* LaAuAl4Si2 (space group R-3m): r²SCAN volume 20.4 Å³ per atom
* Nb<sub>6</sub>RuAu (space group No. 200): r²SCAN volume 17.4 Å³ per atom
* Sc<sub>2</sub>Ti<sub>4</sub>Sn<sub>3</sub>C<sub>3</sub> (space group No. 15): r²SCAN volume 15.9 Å³ per atom
* La<sub>2</sub>C<sub>2</sub>O (space group No. 15): r²SCAN volume 19.1 Å³ per atom
* GdOsB<sub>4</sub> (space group No. 55): r²SCAN volume 10.3 Å³ per atom
* EuThAs2 (space group R-3m): r²SCAN+rVV10 volume 27.7 Å³ per atom
* Tl4Ho3PuS8 (space group R-3m): r²SCAN+rVV10 volume 25.8 Å³ per atom
* RbCaCoCl5 (space group C2/c): r²SCAN+U+rVV10 volume 29.2 Å³ per atom
* Sr3LaMn4O12 (space group P-42m): r²SCAN+U volume 11.3 Å³ per atom
* MgRuGa (space group No. 38): r²SCAN volume 15.0 Å³ per atom
* CaAsO<sub>3</sub> (space group No. 1): r²SCAN volume 14.4 Å³ per atom
* LaRh<sub>2</sub>AsP (space group No. 129): r²SCAN volume 17.8 Å³ per atom
* U3Pt4Ga2 (space group C2/m): r²SCAN volume 19.4 Å³ per atom
* CaGa4 (space group I4/mmm): r²SCAN volume 19.8 Å³ per atom
* FePd2 (space group P-3m1): r²SCAN volume 14.2 Å³ per atom
* Cs<sub>2</sub>PuBr<sub>4</sub>F<sub>2</sub> (space group No. 12): r²SCAN+rVV10 volume 32.2 Å³ per atom
* Na<sub>3</sub>Y<sub>3</sub>TeS<sub>8</sub> (space group No. 166): r²SCAN volume 24.1 Å³ per atom
* Ba<sub>2</sub>LaAlSe<sub>5</sub> (space group No. 36): r²SCAN+rVV10 volume 30.4 Å³ per atom
* dimorphite (tetraarsenic trisulfide) (space group No. 62): r²SCAN+rVV10 volume 26.5 Å³ per atom; vs experimental value: volume 26.28 Å³/atom (diffraction)
* YPd<sub>7</sub>P<sub>2</sub> (space group No. 139): r²SCAN volume 16.0 Å³ per atom
* C<sub>23</sub>H<sub>28</sub>NO<sub>3</sub>P (space group No. 1): r²SCAN+rVV10 volume 9.0 Å³ per atom
* As4S4 (space group C2/c): r²SCAN+rVV10 volume 25.1 Å³ per atom; vs experimental value: volume 25.36 Å³/atom (diffraction)
* Na<sub>5</sub>LiNi<sub>2</sub>(CO<sub>3</sub>)<sub>2</sub>(PO<sub>4</sub>)<sub>2</sub> (space group No. 6): r²SCAN+U volume 11.2 Å³ per atom
* Hf<sub>2</sub>MoGa (space group No. 123): r²SCAN volume 18.1 Å³ per atom
* Sc<sub>3</sub>Ni<sub>8</sub>Zn (space group No. 160): r²SCAN volume 12.9 Å³ per atom
* CdAu<sub>2</sub>I<sub>4</sub> (space group No. 82): r²SCAN+rVV10 volume 35.2 Å³ per atom
* Mg<sub>5</sub>HfIr<sub>6</sub> (space group No. 65): r²SCAN volume 15.2 Å³ per atom
* RbBeInBr<sub>4</sub> (space group No. 11): r²SCAN+rVV10 volume 31.0 Å³ per atom
* La<sub>2</sub>Ni<sub>2</sub>SbAs (space group No. 187): r²SCAN volume 22.2 Å³ per atom
* Ba<sub>4</sub>CaZr<sub>5</sub>O<sub>15</sub> (space group No. 83): r²SCAN volume 14.7 Å³ per atom
* Mn<sub>4</sub>PdS<sub>8</sub> (space group No. 12): r²SCAN volume 17.9 Å³ per atom
* Ni14RuGe (space group Amm2): r²SCAN volume 11.0 Å³ per atom